Crystal & Symmetry & Case & observed & Method & Remark & Result \\
\hline
orthorhombic ordered Rb$_{0.6}$Li$_{0.4}$I & Immm & - & - & mBEEF & - & enthalpy of formation -1.6 eV per atom \\
monoclinic GeIBr$_{2}$ & C2/m & under 8 GPa & - & RS-DDH & - & calculated E$_{gap}$ 2.9 eV \\
NiIn2 & Fm-3m & - & - & r²SCAN & - & a-axis lattice constant 6.165 angstrom; mass per unit volume 8.173 g cm⁻³; average nearest-neighbour interatomic distance 2.670 angstrom; mean separation ⟨d⟩ between indium and its 4 closest neighbors 2.670 angstrom \\
trigonal Ti$_{3}$TaAl$_{2}$C$_{2}$ & P3m1 & constrained to the Ti$_{3}$TaIn$_{2}$C$_{2}$ lattice & - & HSE & - & calculated E$_{gap}$ 0.0 eV \\
Si & Ia-3 & -1% biaxial strain in the (111) plane & unstrained Si (Ia-3): volume 18.26 Å³/atom (diffraction) & modified Tersoff (force field) & - & mean atomic volume 18 Å³/atom \\
In4GaP2Sb3 & R3m & +2% biaxial strain in the (0001) plane & - & B3PW91 & - & calculated direct band gap 0.195 eV \\
wolframite-type ScNbO4 & P2/c & - & - & revTPSS & doubtful: it includes the strain energy of another functional's geometry & enthalpy of formation -3.0 eV per atom \\
trigonal MgAs$_{2}$O$_{6}$ & P-31m & - & - & GGA-PBEsol & without LO-TO splitting & highest optical phonon frequency at Γ 724 cm-1 \\
CaZn2Al & R-3m & on the lattice of CaCu2Al & - & rev-vdW-DF2 & - & DOS near E$_{F}$ (about ±0.2 eV) 0.442 states/eV per atom; average electron speed at the Fermi level 6.923 10⁵ m/s \\
tetragonal MgCd$_{2}$Sn$_{2}$Te$_{5}$ & I-4m2 & - & - & PET-MAD-S 1.6 (machine-learned potential) & - & enthalpy of formation -0.4 eV per atom \\
Cd4HgS3Te2 & R3m & - & - & LDA & - & enthalpy of formation -0.4 eV per atom \\
Mg2ZnO3 & I4/mmm & +1.6% uniaxial strain along [001] & - & GLLB-SC & - & calculated direct band gap 5.249 eV \\